* HfMoC2 (space group #166): PBEsol density of states within about 0.2 eV of the Fermi energy 0.310 states/eV per atom, average Fermi velocity 5.219 10⁵ m/s
* Ag (space group #229): r2SCAN+D3(BJ) (remark: doubtful) density of states within about 0.2 eV of the Fermi energy 0.269 states/eV per atom
* CrTiCN (space group #123), ε_[100] = -3%, uniaxial: PW91 (remark: not the ground state) density of states within about 0.2 eV of the Fermi energy 0.621 states/eV per atom, average Fermi velocity 3.264 10⁵ m/s, spin polarization near the Fermi level 46.59 %, highest spin magnetic moment among all atomic sites 1.768 Bohr magnetons
* BaCaFeNbO6 (space group #216): PBE density of states within about 0.2 eV of the Fermi energy 0.123 states/eV per atom, spin polarization near the Fermi level 5.09 %
* InBPAs (space group #156): LDA density of states within about 0.2 eV of the Fermi energy 0.079 states/eV per atom, G_VRH 48.58 GPa, Young's modulus E in the Hill approximation 122.9 GPa, second-order elastic constant C11 138.3 GPa, second-order elastic constant C12 49.69 GPa, second-order elastic constant C13 45.36 GPa
* ZnSnBi2 (space group #160): MS2 density of states within about 0.2 eV of the Fermi energy 0.155 states/eV per atom, average Fermi velocity 6.201 10⁵ m/s
* Pd2GeSi (space group P21/m): PBEsol density of states within about 0.2 eV of the Fermi energy 0.306 states/eV per atom
* Ti4In2CO (space group #164), -1% (0001) biaxial strain: PBEsol+U density of states within about 0.2 eV of the Fermi energy 0.497 states/eV per atom
* GeTaCSn (space group #156): PBE density of states within about 0.2 eV of the Fermi energy 0.492 states/eV per atom, average Fermi velocity 4.488 10⁵ m/s
* FeGeSi (space group Ima2): PBEsol density of states within about 0.2 eV of the Fermi energy 0.419 states/eV per atom, spin polarization near the Fermi level -23.02 %, highest spin magnetic moment among all atomic sites 1.256 Bohr magnetons
* Hf2ZrTiN4 (space group P2/m), -1% biaxial strain in the (001) plane: PBEsol density of states within about 0.2 eV of the Fermi energy 0.363 states/eV per atom, strain energy 3.505 meV/atom, ⟨σ∥⟩ (tension positive) -4.796 GPa
* CuSe (space group #216): r²SCAN density of states within about 0.2 eV of the Fermi energy 0.796 states/eV per atom, average Fermi velocity 5.348 10⁵ m/s, G_VRH 11.50 GPa, Young's modulus E in the Hill approximation 32.86 GPa, second-order elastic constant C11 84.54 GPa, second-order elastic constant C12 73.09 GPa
* CsCl-type RuAl: r²SCAN density of states within about 0.2 eV of the Fermi energy 0.760 states/eV per atom, average Fermi velocity 5.824 10⁵ m/s, G_VRH 118.6 GPa, Young's modulus E in the Hill approximation 302.4 GPa, second-order elastic constant C11 351.8 GPa, second-order elastic constant C12 160.1 GPa; vs experimental value: shear modulus 106 GPa (polycrystal, experimental column of Table 8), Young's modulus 267 GPa
* VGa3 (space group Pm-3n), at 15 GPa: rSCAN (remark: not the ground state) density of states within about 0.2 eV of the Fermi energy 0.635 states/eV per atom, spin polarization near the Fermi level 29.12 %, highest spin magnetic moment among all atomic sites 2.197 Bohr magnetons
* Ca3La3Sn2 (space group #47), -3% (001) biaxial strain: optB88-vdW density of states within about 0.2 eV of the Fermi energy 0.959 states/eV per atom, strain energy 14.75 meV/atom, ⟨σ∥⟩ (tension positive) -2.493 GPa
* Rb3Ag3Bi2 (space group #187), using the K3Ag3Bi2 cell parameters: LDA density of states within about 0.2 eV of the Fermi energy 0.144 states/eV per atom
* AuBi2Sb2 (space group #41): RPBE density of states within about 0.2 eV of the Fermi energy 0.429 states/eV per atom
* Mn2PdZn (space group #123), using the Mn2AuZn cell parameters: LDA (VWN) density of states within about 0.2 eV of the Fermi energy 0.681 states/eV per atom, average Fermi velocity 4.276 10⁵ m/s, spin polarization near the Fermi level -41.61 %, highest spin magnetic moment among all atomic sites 3.636 Bohr magnetons
* RhPt (space group #166), using the CoPt cell parameters: PBEsol density of states within about 0.2 eV of the Fermi energy 1.399 states/eV per atom, average Fermi velocity 5.047 10⁵ m/s
* face-centered cubic Co: RPBE density of states within about 0.2 eV of the Fermi energy 1.189 states/eV per atom, average Fermi velocity 3.710 10⁵ m/s, spin polarization near the Fermi level -73.89 %, G_VRH 93.23 GPa, Young's modulus E in the Hill approximation 239.9 GPa, second-order elastic constant C11 262.1 GPa; vs experimental value: Young's modulus 199.7 GPa (β (fcc), 298 K), C11 225 GPa (298 K); Co (hcp (A3), P63/mmc): shear modulus 79.92 GPa
* HfWN2 (space group #187), ε_[0001] = -0.8%, uniaxial: PBEsol density of states within about 0.2 eV of the Fermi energy 0.329 states/eV per atom
* BaCaRuO4 (space group #107): PBE density of states within about 0.2 eV of the Fermi energy 0.520 states/eV per atom
* CoNiSi4 (space group #166), +1% biaxial (10-10) strain at constant perpendicular cell length: PBEsol density of states within about 0.2 eV of the Fermi energy 0.185 states/eV per atom, strain energy 3.265 meV/atom, ⟨σ∥⟩ (tension positive) 4.051 GPa
* NiAg2Al5 (space group #25), -1.2% (001) biaxial strain: r²SCAN density of states within about 0.2 eV of the Fermi energy 0.355 states/eV per atom